DFT results

compound  symmetry  case  functional  remark  result  experiment
TaWMo2Se8  P-6m2  -  DFT (LDA)  doubtful: it includes the strain energy of another functional's geometry  formation energy -0.67 eV per atom  -
lutetium niobate  No. 115  -  TPSS  doubtful  mean electron effective mass 0.59 electron masses  -
CoCu  No. 129  -  DFT-PBE  -  lowest optical phonon at the zone centre (negative if imaginary) 135.6 cm⁻¹  -
Bi2Te2Se  -  free-standing 2D crystal  HSE06@PBE  doubtful  ionization potential 6.19 eV  -
Li2PbMgAsPO8  No. 143  -  MACE-MPA-0 (machine-learned potential)  -  lowest optical phonon at the zone centre (negative if imaginary) -55.07 cm⁻¹  -
Nb6InPb  Pm-3  -  DFT-PBE  -  computed band gap 0.00 eV  -
CaHfPt10  No. 191  -  PET-OMat-S (machine-learned potential)  without LO-TO splitting  highest zone-center phonon frequency 257 cm⁻¹  -
B2 NiMn  -  -  DFT-r2SCAN  -  net magnetic moment 2.37 μB per atom  -
Pb4MgSnTe6  No. 164  -  MACE-MPA-0 (machine-learned potential)  -  bulk modulus 39 GPa  -
HfMoN  Pmn21  on the lattice of HfTiN  DFT-PBEsol  -  mean distance to the nearest neighbour 2.124 Å; mean distance from the Mo site to its 3 nearest neighbours 2.129 Å  -
Ir2Cu  No. 139  -  DFT-PBEsol  -  density of states within about 0.2 eV of the Fermi level 1.007 states/eV per atom; mean Fermi velocity 3.593 10⁵ m/s  -
WReTe4  -  free-standing 2D crystal  DFT (LDA)  -  density of states within about 0.2 eV of the Fermi level 0.342 states/eV per atom  -
Nb2CGe  R-3m  -  SevenNet-0 (machine-learned potential)  -  lowest optical phonon at the zone centre (negative if imaginary) 125.6 cm⁻¹  -
Hg2SSe  No. 156  -  PET-OMat-S (machine-learned potential)  -  volume 28.9 Å³ per atom  -
hexagonal lanthanum oxysulfide  -  -  B3LYP  -  computed smallest direct gap 4.941 eV  -
calcium hexaboride  No. 221  -  MACE-MPA-0 (machine-learned potential)  -  bulk modulus 149 GPa  bulk modulus 170 GPa (powder, synchrotron XRD in a diamond anvil cell at room temperature)
Ba3ZrPb2O9  No. 164  -  DFT-PBEsol  -  mean electron effective mass 0.22 electron masses  -
lithium metaarsenite  No. 99  on the lattice of LiSbO2  rev-vdW-DF2  -  mean distance to the nearest neighbour 1.970 Å; mean distance from the As site to its 4 nearest neighbours 2.021 Å  -
aluminum telluride  No. 9  -  GW (G0W0@PBE)  -  computed band gap 2.03 eV  Al2Te3 (phase not stated): band gap 2.5 eV
InSbTe3  No. 71  at 6 GPa  DFT-PBE  doubtful  density of states within about 0.2 eV of the Fermi level 0.348 states/eV per atom  -
51R-silicon carbide  -  -  r2SCANh  -  computed smallest direct gap 4.142 eV  SiC (cubic, F-43m): smallest direct gap 6.0 eV (300 K)
Mn2NiAuSb2  No. 160  -  DFT (LDA)  -  net magnetic moment 1.46 μB per atom  -
vanadium nitride  No. 194  +0.5% biaxial strain in the (0001) plane  GFN1-xTB (tight binding)  -  energy relative to the unstrained cell 1.142 meV/atom; mean in-plane stress, positive in tension 1.683 GPa  -
grattarolaite (Fe3PO7)  -  -2.25% biaxial strain in the (0001) plane  DFT-PBEsol  not the ground state  net magnetic moment 1.36 μB per atom  -
TaNb3CN3  Pmm2  +1% uniaxial strain along [001], other dimensions held  DFT-PBE  -  computed band gap 0.00 eV  -
LaYN2  C2/m  +1.5% shear strain between [010] and [001]  DFT-PBE  -  mean distance to the nearest neighbour 2.483 Å; shortest distance from La to its first shell of neighbours 2.538 Å; longest distance from La to its first shell of neighbours 2.680 Å  -
LaScO3  C2/m  -  WC  doubtful  mean electron effective mass 2.76 electron masses  -
NaAgTe  P4/nmm  -  DFT (LDA)  -  elastic Debye temperature 176.7 K  -
HfZrSiN3  No. 156  -  SevenNet-l3i5 (machine-learned potential)  -  volume 10.6 Å³ per atom  -
antimony(III) telluride  No. 166  -1.5% biaxial strain in the (0001) plane  PBE+D3(BJ)  -  strain normal to the (0001) plane 1.614 %  -
NiAgSi4  No. 123  -3% biaxial strain in the (001) plane  DFT-PBEsol  -  lattice constant a 3.650 Å; lattice constant c 6.837 Å; density 5.085 g/cm³; mean distance to the nearest neighbour 2.394 Å; shortest distance from Ag to its first shell of neighbours 2.676 Å; longest distance from Ag to its first shell of neighbours 2.676 Å  -
cerium dioxide  No. 141  -  DFT-PBEsol  -  formation energy -3.24 eV per atom  CeO2 (Fm-3m): formation enthalpy -1090 kJ/mol, or -3.767 eV/atom (powder, calorimetry)